compound & symmetry & theory & remark & cell volume per atom [Å^3/atom] & expt. \\
\hline
Fr$_{3}$RbCu$_{3}$Ag & Fmmm, #69 & HSE06 & - & 44.7 & - \\
Pd4S & P-421c & HISS & - & 14.8 & - \\
L12 TiCo$_{3}$ & - & OFR2 & - & 11.2 & volume 11.80 Å³/atom (diffraction) \\
Zr$_{2}$WSi$_{2}$ & P4/mbm, #127 & r2SCAN & - & 17.0 & - \\
VIr$_{5}$ & Cmmm, #65 & PET-MAD-S 1.6 (machine-learned potential) & - & 14.0 & - \\
ZrCoNiZn & F-43m, #216 & PBEsol & - & 13.4 & - \\
ScOsGe & P-62m, #189 & r2SCAN & - & 16.1 & - \\
TlNiO$_{3}$ & Pnma, #62 & PBEsol & doubtful & 10.5 & TlNiO3 (P21/c): volume 10.66 Å³/atom (diffraction) \\
Cu$_{7}$In$_{6}$ & R-3m, #166 & PET-MAD-S 1.6 (machine-learned potential) & - & 16.4 & - \\
distorted perovskite CaHfS$_{3}$ & - & r2SCAN & - & 21.9 & - \\
RbAuS$_{2}$ & Cmcm, #63 & PBEsol & - & 33.6 & - \\
ZnSnP2 & Fdd2 & r2SCAN & - & 22.6 & - \\